LiPF6 (P-31c); DFT (r2SCAN); E_f -3.0 eV per atom [experimental value: LiPF6 (R-3): formation enthalpy -2296 kJ/mol (298.15 K)]
Ca7Zr3Sb2O18 (P3); DFT (r2SCAN); E_f -3.1 eV per atom
spinel MnTi2O4; DFT (r2SCAN); E_f -2.8 eV per atom
K3Si3B11 (Cm); r2SCAN+rVV10; E_f 0.0 eV per atom
LiHfZrN3 (R-3m); DFT (r2SCAN); E_f -1.6 eV per atom
C15 ZrCo2 (Fd-3m), treated as non-magnetic; DFT-PBE; E_f -0.3 eV per atom [experimental value: ZrCo2 (Fd-3m): formation enthalpy -107 kJ/mol, or -0.371 eV/atom (298 K, direct synthesis calorimetry)]
LiAl(SO4)2 (P3); DFT (r2SCAN); E_f -1.9 eV per atom
CsTl2InF6 (R3); PBE0; E_f -2.4 eV per atom
NbAl5 (P4/nmm); DFT (r2SCAN); E_f -0.3 eV per atom
Hg2CdSe3 (Imm2); r2SCAN+rVV10; E_f -0.4 eV per atom
TlPbO2Cl (C2/m); hybrid DFT (HSE06); E_f -0.9 eV per atom
K2Pd4As2F (R-3m); DFT (r2SCAN); E_f -0.9 eV per atom
RbMn3Co2In6 (P6/mmm); DFT (r2SCAN); E_f 0.0 eV per atom
Cu2FeSiSe4 (I-42m); DFT (r2SCAN); E_f -0.4 eV per atom
KNi2P2 (Cmcm); r2SCAN+rVV10; E_f -0.6 eV per atom
ZrTiBi (I4/mmm); DFT (r2SCAN); E_f -0.4 eV per atom
MnS (P42/mnm); r2SCAN+rVV10; E_f -1.1 eV per atom [experimental value: MnS (α, Fm-3m): formation enthalpy -51.2 kcal/mol (298 K)]
MgAl2Cl8 (C2/c); r2SCAN+rVV10; E_f -1.9 eV per atom
NiAs-type MoN; DFT (r2SCAN); E_f -0.2 eV per atom [experimental value: MoN (phase not stated): formation enthalpy -70 kJ/mol]
Ca(SeH)Br (P63mc); r2SCAN+rVV10; E_f -1.4 eV per atom
PtGa2I8 (C2/m); r2SCAN+rVV10; E_f -0.4 eV per atom
TlYI4 (P2/c); DFT (r2SCAN); E_f -1.3 eV per atom
TiRe3B2 (Fmm2); DFT (r2SCAN); E_f -0.5 eV per atom
K2CrTcO6 (Fm-3m); r2SCAN+U; E_f -1.9 eV per atom